Simulation summary

With DFT (PBE), we obtain for wurtzite ZnS (-3.6% biaxial strain in the (11-20) plane, other dimensions held) (remark: without LO-TO splitting) a highest zone-center phonon of 359 cm-1. When unstrained ZnS (F-43m) is measured, the highest zone-centre phonon is 277.5 cm⁻¹ (16 K, Raman scattering).
With MACE-MPA-0 (machine-learned potential), we obtain for monoclinic TiZrSiGe (Pm) (remark: without LO-TO splitting) a highest zone-center phonon of 331 cm-1.
With DFT (LDA), we obtain for TiSi (Cmmm) (remark: without LO-TO splitting) a highest zone-center phonon of 375 cm-1.
With DFT (PBEsol), we obtain for tetragonal Na4OI2 (I4/mmm) (remark: without LO-TO splitting) a highest zone-center phonon of 366 cm-1.
With PET-OMat-S (machine-learned potential), we obtain for VNiSi (F-43m) (remark: without LO-TO splitting) a highest zone-center phonon of 335 cm-1.
Calculations on tetragonal Cd5Se4Te (I-4m2) with PET-OMAD-S (machine-learned potential) (remark: without LO-TO splitting) yield a highest zone-center phonon of 190 cm-1.
With DFT (PBE), we obtain for SnSiO4 (Cmmm) (remark: without LO-TO splitting) a highest zone-center phonon of 802 cm-1.
Calculations on rutile SnO2 (P42/mnm) with rigid-ion Morse (force field) (remark: without LO-TO splitting) yield a highest zone-center phonon of 857 cm-1. In experiments on it, the highest zone-centre phonon is 782 cm⁻¹ (rutile, single crystal, B2g).